First-principles data

lead magnesium sulfide (Pb₂MgS₃) in P3̄m1
functional: LDA
remark: without LO-TO splitting
maximum zone-center phonon frequency (no LO-TO splitting): 283 1/cm

half-Heusler MgNiSb
functional: PBEsol
remark: without LO-TO splitting
maximum zone-center phonon frequency (no LO-TO splitting): 258 1/cm

zinc selenide, +1% biaxial strain in the (111) plane
functional: HSEsol
calculated minimum direct band gap: 2.251 eV
experiment: unstrained ZnSe (F-43m): band gap = 2.7 eV (bulk)

indium aluminum phosphide (In₂AlP₃) in P3m1
functional: PBEsol
remark: without LO-TO splitting
maximum zone-center phonon frequency (no LO-TO splitting): 425 1/cm

AlBNP in R3m
functional: PBEsol on HSE06 bands+SOC
one-third of the trace of the electron mobility tensor at 300 K: 507.7 cm² V⁻¹ s⁻¹
electron mobility in the ab plane at 300 K: 462.8 cm² V⁻¹ s⁻¹
electron mobility (∥ c, 300 K): 597.4 cm² V⁻¹ s⁻¹
μ_h (300 K, directional average): 163.0 cm² V⁻¹ s⁻¹
in-plane (ab) hole mobility at 300 K: 237.5 cm² V⁻¹ s⁻¹

MgSe in Cmc21
functional: PBEsol
cell volume per atom: 26.1 Å3/atom

chalcopyrite silver indium telluride
functional: PBEsol
K_0: 45 GPa
experiment: bulk modulus = 34.01 GPa (powder)

VNbCN in P3m1, on the lattice of HfNbCN
functional: PBEsol
mean distance to the closest neighbouring atom: 2.212 angstrom
⟨d⟩ from the V site to its 6 NNs: 2.209 angstrom

Si2GeSn in Pmm2, +0.75% biaxial strain in the (001) plane
functional: rev-vdW-DF2
remark: without LO-TO splitting
maximum zone-center phonon frequency (no LO-TO splitting): 423 1/cm

rutile-type iridium oxide
functional: PBEsol
cell volume per atom: 10.6 Å3/atom
experiment: volume = 10.68 Å³/atom (diffraction)

gallium aluminum antimonide (GaAlSb₂) in P4̄m2, +2.25% biaxial strain in the (001) plane, other dimensions held
functional: PBEsol
strain-induced change in total energy: 10.14 meV per atom
mean in-plane normal stress in the tension-positive convention: 2.435 GPa

gallium antimonide, at 3 GPa
functional: MS2
hole eff. mass (directional harmonic avg.): 0.094 m_e
experiment: GaSb (cubic, F-43m) at ambient pressure: hole mass = 0.4 m_e

rhombohedral BaTiO3 in R3m, at 2.5 GPa
functional: PET-OMAD-S (machine-learned potential)
Tr(κ_L)/3 at 300 K: 6.907 W/(m K)
basal-plane (⊥ c) lattice thermal conductivity at T = 300 K: 6.832 W/(m K)
phonon thermal conductivity along the c-axis at 300 K: 7.057 W/(m K)
directionally averaged lattice thermal conductivity at 300 K without isotope scattering: 6.936 W/(m K)
experiment: BaTiO3 (P4mm) at ambient pressure: thermal conductivity = 6.2 W/(m K) (300 K), thermal conductivity = 5.5 W/(m K) (in the basal plane, 300 K, steady state), thermal conductivity = 2.7 W/(m K) (single crystal, along c, 295 K, scanning thermal microscopy)

kotulskite (palladium monotelluride) in P6₃/mmc, -0.75% biaxial strain in the (0001) plane
functional: PBEsol
phonon resistivity ρ_ph perpendicular to c at T = 300 K: 26.21 μΩ cm
phonon resistivity ρ_ph parallel to c at T = 300 K: 16.87 μΩ cm
λ: 0.637
electron mean free path λ (300 K): 5.594 nm
experiment: unstrained PdTe (NiAs-type hexagonal, P63/mmc): resistivity = 61.7 μΩ cm (single crystal, 300 K, four-probe resistivity); unstrained PdTe (P63/mmc): electron–phonon coupling constant = 0.7 (polycrystal, by McMillan's formula, McMillan formula from Tc and a Debye temperature of 200 K)

PtNiAl3 in P3m1
functional: PET-OMat-S (machine-learned potential)
elastic stiffness constant C44: 78.97 GPa
isotropic Poisson ratio (VRH): 0.269
v_L (polycrystal): 5.726 km s⁻¹
polycrystalline shear wave velocity: 3.217 km s⁻¹
Debye temperature Θ_D from the average sound velocity: 431.2 K

Ta-Ti-Mo compound TaTiMo₂ in Cmm2
functional: PBEsol
DOS within ~0.2 eV of E_F: 1.091 states/eV per atom
⟨v_F⟩: 3.785 10⁵ m/s
G_VRH: 73.02 GPa
VRH-averaged elastic modulus E: 196.1 GPa
unscreened plasma energy averaged over polarisation directions: 6.148 eV
direction-averaged ρλ: 6.694 10⁻¹⁶ Ω m²